crystal; space group; case; method; result; experiment
NiIBr; -; two-dimensional crystal; PBEsol; "lattice parameter along the a axis 3.750 Å; mean nearest-neighbour distance 2.578 Å; separation of the outermost nuclei along the surface normal 2.857 Å; smallest first-neighbour distance of iodine 2.644 Å; maximum first-shell I–neighbour separation r_max 2.644 Å"; -
Li₄TiNi₃O₈; C2/m; -; PBE+U; "lattice parameter along the a axis 10.18 Å; unit cell dimension b 5.827 Å; c-axis lattice parameter 5.867 Å; lattice parameter β (conventional cell) 124.7 degrees"; -
ordered RuGe₀.₂₅Si₀.₇₅; R3; -; r2SCAN; "lattice parameter along the a axis 6.685 Å; c-axis lattice parameter 8.293 Å; D_calc 8.709 g cm⁻³; mean nearest-neighbour distance 2.397 Å"; -
Au₂WS₄; P4̄2m; -; rev-vdW-DF2; "lattice parameter along the a axis 5.729 Å; c-axis lattice parameter 5.248 Å; D_calc 6.805 g cm⁻³; mean nearest-neighbour distance 2.337 Å"; -
face-centered cubic Pd; -; -; r2SCAN; "lattice parameter along the a axis 3.908 Å; D_calc 11.84 g cm⁻³; mean nearest-neighbour distance 2.764 Å"; a = 3.89 Å (fcc, 298 K), density = 12 g/cm³ (at STP)
InAlSe₃; R3̄c; at 2 GPa; PBE; "lattice parameter along the a axis 6.745 Å; c-axis lattice parameter 17.36 Å; D_calc 5.516 g cm⁻³; mean nearest-neighbour distance 2.558 Å; smallest first-neighbour distance of aluminum 2.552 Å; maximum first-shell Al–neighbour separation r_max 2.552 Å"; -
ordered Hf₀.₅Zr₀.₅SSe; P3̄m1; +1% biaxial strain in the (0001) plane; PBE+D3(BJ); "lattice parameter along the a axis 3.704 Å; c-axis lattice parameter 11.77 Å; D_calc 5.840 g cm⁻³; mean nearest-neighbour distance 2.619 Å; smallest first-neighbour distance of sulfur 2.559 Å; maximum first-shell S–neighbour separation r_max 2.559 Å"; -
TiPt₄Te₆Se₄; P3m1; -; rev-vdW-DF2; "lattice parameter along the a axis 3.909 Å; c-axis lattice parameter 26.88 Å; D_calc 8.914 g cm⁻³; mean nearest-neighbour distance 2.656 Å; smallest first-neighbour distance of tellurium 2.654 Å; maximum first-shell Te–neighbour separation r_max 2.798 Å"; -
Br2Cl3F3; Cm; -; PBE+D3(BJ); "lattice parameter along the a axis 8.675 Å; c-axis lattice parameter 6.490 Å; D_calc 2.878 g cm⁻³; mean nearest-neighbour distance 2.087 Å; lattice parameter β (conventional cell) 92.48 degrees; smallest first-neighbour distance of bromine 1.854 Å"; -
LiScAuSn; F4̄3m; -; r2SCAN; "lattice parameter along the a axis 6.663 Å; D_calc 8.254 g cm⁻³; mean nearest-neighbour distance 2.885 Å"; -
MnBi₂Te₄; R3̄m; -; rev-vdW-DF2; "lattice parameter along the a axis 4.318 Å; c-axis lattice parameter 41.03 Å; D_calc 7.394 g cm⁻³; mean nearest-neighbour distance 2.996 Å"; a = 4.334, c = 40.931 Å (room-temperature powder XRD)
Ga₃NSe₃; P6̄2m; at 4.5 GPa; PBE+D3(BJ); "lattice parameter along the a axis 7.079 Å; c-axis lattice parameter 3.587 Å; D_calc 4.908 g cm⁻³; mean nearest-neighbour distance 2.042 Å; smallest first-neighbour distance of gallium 1.840 Å; maximum first-shell Ga–neighbour separation r_max 1.840 Å"; -
SrAl₂PbO₆; Imm2; at 3 GPa; PBE; "lattice parameter along the a axis 5.423 Å; unit cell dimension b 7.587 Å; c-axis lattice parameter 5.280 Å; D_calc 6.800 g cm⁻³; mean nearest-neighbour distance 1.982 Å; average Pb-site bond length (5 nearest neighbors) 2.249 Å"; -
Mg₂TlAlCl₈; Cmmm; at 2 GPa; PBEsol; "lattice parameter along the a axis 8.063 Å; unit cell dimension b 8.608 Å; c-axis lattice parameter 7.960 Å; D_calc 3.388 g cm⁻³; mean nearest-neighbour distance 2.413 Å; smallest first-neighbour distance of chlorine 2.276 Å"; -
GeSi₃C₃Sn; Pmm2; -1.5% uniaxial strain along [100]; PBE; "lattice parameter along the a axis 3.091 Å; unit cell dimension b 7.399 Å; c-axis lattice parameter 4.798 Å; D_calc 4.715 g cm⁻³; mean nearest-neighbour distance 2.022 Å; smallest first-neighbour distance of silicon 1.885 Å"; -
LiInSe₂; Pna2₁; -; PBE; "lattice parameter along the a axis 7.331 Å; unit cell dimension b 8.552 Å; c-axis lattice parameter 6.926 Å; D_calc 4.278 g cm⁻³; mean nearest-neighbour distance 2.583 Å; shortest distance between indium and a neighbouring atom 2.619 Å"; a = 7.195 Å (powder X-ray diffraction, on the paper's own axes), density = 4.47 g/cm³ (orthorhombic)